Computed values

Crystal, Space group, observed, Functional, Average volume per atom [A^3/atom]
AuCaSb, "F-43m, no. 216", AuCaSb (P63/mmc): volume = 23.85 Å³/atom (diffraction), HSE06, 26